Calculated properties

According to r²SCAN, Co3Si (space group Pm-3m, cubic) has an E_form of -0.15 eV atom⁻¹.
According to PBEsol, Sc3HfTi2P6 (space group C2/m) has an atomic volume of 16.8 Å³/atom.
At the HSE06 level, W3MoSe2Te6 (space group P3m1) (+2.4% uniaxial strain along [1-100]) shows a calculated VBM–CBM gap of 0.47 eV.
In the lab, unstrained V2O3 (R-3c) shows a volume of 9.86 Å³/atom (diffraction). According to r²SCAN, rhombohedral V2O3 (-2% (11-20) biaxial strain) (remark: doubtful) has an atomic volume of 9.9 Å³/atom.
At the revM11 level, In3GaN2As2 (space group Cm) (-0.5% biaxial strain in the (010) plane) shows a calculated VBM–CBM gap of 4.31 eV.
At the r²SCAN level, LaYV2O8 (space group I-4m2, tetragonal) shows a transverse elastic wave velocity in the polycrystal of 3.086 km/s and an elastic Debye temperature θD of 425.9 K.
At the r²SCAN level, WCo (space group Pmma, orthorhombic) (-0.75% (001) biaxial strain) shows an atomic volume of 12.7 Å³/atom.
At the r²SCAN level, TiCo2ZnGe2 (space group P-3m1, trigonal) shows a phonon-limited basal-plane resistivity at 300 K of 35.24 μΩ·cm, an e-ph resistivity at 300 K (I ∥ c) of 32.27 μΩ·cm, an electron-phonon interaction constant lambda of 0.344 and a 300 K electron mean free path of 4.842 nm.
At the LDA level, HfIrSn (space group F-43m, cubic) (remark: without LO-TO splitting) shows a highest Γ-point phonon frequency of 162 cm-1.
According to HSE06, Ta2VSi2Ge (space group Cmmm, orthorhombic) (remark: doubtful: it includes the strain energy of another functional's geometry) has an E_form of -0.23 eV atom⁻¹.
At the HSE06+D3(BJ) level, Bi4TeSe5 (space group Cm, monoclinic) shows an atomic volume of 28.1 Å³/atom.
According to PBEsol, CsLiZnSe2 (space group I-4m2, tetragonal) (remark: doubtful) has a c-axis κ_lat at 300 K of 1.206 W/m-K.
According to r²SCAN, Ag2InF5 (space group Immm, orthorhombic) has a frequency of the lowest Γ-point optical mode (negative values denote imaginary frequencies) of 59.55 cm-1, an ε∞ (isotropic average) of 2.819 and a direction-averaged n(0) of 1.679.
According to optB86b-vdW, MnCo5Pt2 (space group I4/mmm, tetragonal) has a net magnetization of 1.47 Bohr magnetons per atom.
Experimentally, NbNi3 (Pmmn) has a volume of 12.44 Å³/atom (diffraction). According to r²SCAN, δ-NbNi3 has an atomic volume of 12.0 Å³/atom.
When unstrained NiGe (Pnma) is measured, the volume is 13.40 Å³/atom (diffraction). At the LDA level, MnP-type NiGe (-1% [001] uniaxial strain) shows an atomic volume of 12.6 Å³/atom.
At the r²SCAN level, Sc2PdCu (space group P4/mmm) (on the lattice of Sc2PdAg) (remark: doubtful) shows a phonon-limited basal-plane resistivity at 300 K of 23.76 μΩ·cm, an e-ph resistivity at 300 K (I ∥ c) of 27.66 μΩ·cm, an electron-phonon interaction constant lambda of 0.670 and a 300 K electron mean free path of 3.989 nm.
Measurements on unstrained TiRhAs (Pnma) find a volume of 14.88 Å³/atom (diffraction). At the r²SCAN level, TiRhAs (space group F-43m, cubic) (+2% [111] uniaxial strain) shows an atomic volume of 16.9 Å³/atom.
At the SevenNet-l3i5 (machine-learned potential) level, zinc-blende SiGe (space group F-43m) (+2.25% uniaxial strain along [110], other dimensions held) shows an E(ε) − E(0) of 4.507 meV atom⁻¹ and a longitudinal stress in uniaxial tension (+) or compression (−) of 2.858 GPa.
According to EAM (force field), Ta5W2 (space group R-3m, rhombohedral) (remark: without LO-TO splitting) has a highest Γ-point phonon frequency of 168 cm-1.
At the HSE06 level, Y2AsBi (space group P4/nmm, tetragonal) shows a calculated VBM–CBM gap of 0.00 eV.
At the r²SCAN level, LiLa2AuO2Se2 (space group P-4m2, tetragonal) (+2.4% (001) biaxial strain) shows an atomic volume of 19.7 Å³/atom.
At the r2SCAN+rVV10 level, Pt2Se2ClF3 (space group P1) (remark: doubtful) shows an average electron effective mass of 0.84 mₑ.
According to GW (G0W0@HSE06), Ga2AlP2As (space group Imm2, orthorhombic) has a calculated VBM–CBM gap of 2.29 eV.